Simulation summary

[rev-vdW-DF2] PbCuO₂ (No. 129), -1.6% (001) biaxial strain: perpendicular strain ε_⊥ along the (001) normal = 1.635 %
[DFT-PBEsol] Cs₂Mg₅Sn₃ (No. 139): mean atomic volume = 30.7 Å³ per atom
[DFT-PBE] KZnP (No. 194), +1% (0001) biaxial strain: frequency of the lowest Γ-point optical mode (negative values denote imaginary frequencies) = 55.68 cm-1
[HSE06@PBE] ordered Ge₀.₅Si₀.₅O₂ (No. 4), under uniaxial strain of -3% in the [100] direction: calculated band-gap energy = 6.12 eV
[DFT (LDA)] BiScO₃ (bismuth scandium oxide) (No. 156): theoretical density = 7.859 g/cm^3, average nearest-neighbor distance ⟨d_NN⟩ = 2.188 angstrom, lattice parameter a = 3.543 angstrom, c = 5.867 angstrom, Bi-site bond length averaged over the 8 nearest neighbours = 2.524 angstrom
[DFT-PBE] In₆SbBi₅ (No. 25), +2% (001) biaxial strain: mean atomic volume = 31.3 Å³ per atom
[PET-OMAD-S (machine-learned potential)] Li₃PS₄ (lithium tetrathiophosphate) (No. 121): frequency of the lowest Γ-point optical mode (negative values denote imaginary frequencies) = 96.95 cm-1
[DFT-PBEsol] ordered Mg₀.₇₅Zn₀.₂₅S (No. 12): electron band mass = 0.33 m_e
[DFT-PBEsol] Na₂La₂Ti₃O₁₀ (No. 139), (001) plane strained biaxially by +4.5%, remaining dimensions unchanged: average nearest-neighbor distance ⟨d_NN⟩ = 2.046 angstrom, min. O–1NN distance = 1.752 angstrom, maximum distance from O to its first-shell neighbors = 2.035 angstrom
[DFT (r2SCAN)] GeCSi6 (Cm): lattice parameter a = 12.22 angstrom, lattice parameter b = 3.659 angstrom, c = 6.418 angstrom, theoretical density = 2.977 g/cm^3, average nearest-neighbor distance ⟨d_NN⟩ = 2.149 angstrom, conventional unit-cell parameter β = 100.1 °
[DFT (r2SCAN)] Si₄C₃Ge (No. 115) (remark: doubtful: it includes the strain energy of another functional's geometry): enthalpy of formation = 0.04 eV/atom
[DFT (LDA)] AgCuO (No. 67) (remark: doubtful: it relaxed to a cell whose proportions differ from the given one's by over 8%; without LO-TO splitting): highest Γ-point phonon frequency = 694 cm-1
[PBE+D3(BJ)] ordered W₀.₇₅Mo₀.₂₅SeTe (No. 8), -0.8% (100) biaxial strain: mean atomic volume = 21.7 Å³ per atom
[DFT (r2SCAN)] ordered Ga₀.₇₅Al₀.₂₅As (No. 156), under uniaxial strain of +3.6% in the [0001] direction: lattice parameter a = 3.977 angstrom, c = 13.65 angstrom, theoretical density = 4.760 g/cm^3, average nearest-neighbor distance ⟨d_NN⟩ = 2.462 angstrom, min. Al–1NN distance = 2.459 angstrom, maximum distance from Al to its first-shell neighbors = 2.528 angstrom
[DFT (r2SCAN)] PbSi₃C₂Ge₂ (No. 25): D(E) averaged from about 0.2 eV below to about 0.2 eV above E_F = 0.180 states/eV per atom
[DFT-PBEsol] Al5P4Bi (I-4): theoretical density = 3.491 g/cm^3, average nearest-neighbor distance ⟨d_NN⟩ = 2.404 angstrom, lattice parameter a = 8.886 angstrom, c = 5.636 angstrom, Bi-site bond length averaged over the 4 nearest neighbours = 2.675 angstrom
[DFT (LDA)] Y₂Cr₂O₃S₃ (No. 115) (remark: doubtful): net magnetic moment μ = 0.59 μB per atom
[rSCAN] CoNiAsI (P3m1): D(E) averaged from about 0.2 eV below to about 0.2 eV above E_F = 0.826 states/eV per atom, mean carrier speed at the Fermi energy = 3.272 10⁵ m/s
[DFT (r2SCAN)] PbSi₂Ge₃ (No. 20) (remark: doubtful: it includes the strain energy of another functional's geometry): ΔE relative to the C222 configuration = -19.97 meV atom⁻¹
[DFT (r2SCAN)] PbVO₃ (No. 99), +0.75% (001) biaxial strain: net magnetic moment μ = 0.00 μB per atom
[SevenNet-l3i5 (machine-learned potential)] HfNbO₄ (No. 115): mean atomic volume = 11.3 Å³ per atom
[PBE+D3(BJ)] PbCdSSe (No. 156), in the PbZnSSe lattice (remark: doubtful: the gap is so narrow that the bands may be inverted): electron band mass = 0.11 m_e
[WC] rocksalt cadmium(II) telluride (No. 225): D(E) averaged from about 0.2 eV below to about 0.2 eV above E_F = 0.438 states/eV per atom, mean carrier speed at the Fermi energy = 5.829 10⁵ m/s
[DFT-PBE] TaNbO5 (Pm), +3% biaxial strain in the (001) plane, other dimensions held (remark: doubtful): hole eff. mass (directional harmonic avg.) = 2.215 m_e
[rev-vdW-DF2] ordered Si₀.₅Ge₂.₅C (No. 156): enthalpy of formation = 0.99 eV/atom
[DFT-PBE] Sr2NbAgO6 (Fm-3m): enthalpy of formation = -2.10 eV/atom
[DFT-PBEsol] orthorhombic MgGeN2 (Pna21), +1% biaxial strain in the (001) plane: hole eff. mass (directional harmonic avg.) = 0.552 m_e, energy difference ΔE with respect to the unstrained lattice = 2.286 meV atom⁻¹, mean in-plane stress σ_∥ (positive = tensile) = 3.209 GPa
[bond-order (force field)] CdZn3Te4 (Amm2), +1.6% uniaxial strain along [001]: energy difference ΔE with respect to the unstrained lattice = 0.862 meV atom⁻¹, uniaxial stress σ (positive in tension) = 0.605 GPa
[SevenNet-0 (machine-learned potential)] ordered LiCl₀.₇₅Br₀.₂₅ (No. 123): frequency of the lowest Γ-point optical mode (negative values denote imaginary frequencies) = -168.0 cm-1
[DFT-PBE] ordered Sn₀.₇₅Ge₀.₂₅ (No. 115), -0.8% (001) biaxial strain: frequency of the lowest Γ-point optical mode (negative values denote imaginary frequencies) = 41.68 cm-1
[rigid-ion Morse (force field)] NiO (Fm-3m), at 15 GPa: mean atomic volume = 8.6 Å³ per atom [observed: NiO (Fm-3m) at ambient pressure: volume = 9.08 Å³/atom (diffraction)]
[DFT-PBE] AgCuAl₂ (No. 123), in the NiCuAl₂ lattice: average nearest-neighbor distance ⟨d_NN⟩ = 2.509 angstrom, Ag-site bond length averaged over the 8 nearest neighbours = 2.621 angstrom